RuNbO4 in #65, under uniaxial strain of -1.2% in the [010] direction by DFT-PBEsol → density of states within about 0.2 eV of the Fermi level 0.658 states/eV per atom, energy relative to the unstrained cell 1.995 meV/atom, uniaxial stress, positive in tension -4.818 GPa
rock-salt ZrC by DFT-PBE → density 6.552 g/cm³, mean distance to the nearest neighbour 2.356 Å, lattice constant a 4.712 Å, mean distance from the Zr site to its 6 nearest neighbours 2.356 Å; vs expt.: density 6730 kg/m³, or 6.73 g/cm³, a = 4.698 Å (cubic)
antiperovskite Co3InN, ferromagnetic by DFT-PBEsol → lattice constant a 3.791 Å, density 9.312 g/cm³, mean distance to the nearest neighbour 2.053 Å; vs expt.: Co3InN (Pm-3m): a = 3.854 Å (powder diffraction)
Co4HfNbSi4 in Cmmm by DFT-PBE → density of states within about 0.2 eV of the Fermi level 0.498 states/eV per atom
Ca3ZnO4 in #221 by HSE06@PBE → calculated band gap 2.43 eV
Ba2CoGe2O7 in P-421m by PBE+U → formation energy -2.52 eV per atom
Tl2ClBr in #99, lattice parameters set to Cs2ClBr values by DFT (LDA) → electron effective mass 0.33 electron masses
FeMnSSe in #160, (10-10) in-plane biaxial strain of +2.4% by DFT-PBE → mean Fermi velocity 3.007 10⁵ m/s, largest spin moment on one atom 3.537 μB
LaHg3 in #221 by PBEsol+D3(BJ) → density of states within about 0.2 eV of the Fermi level 1.074 states/eV per atom, mean Fermi velocity 3.898 10⁵ m/s
CSi7 in #6 by DFT (r2SCAN) → mean distance from the C site to its 4 nearest neighbours 2.021 Å
SrSi6N8 in #44 by DFT-PBEsol → calculated smallest direct gap 3.505 eV
Mg4S3Te in #6, uniaxial strain ∥ [010]: +2.25%, transverse dimensions constant by SCAN → electron effective mass 0.26 electron masses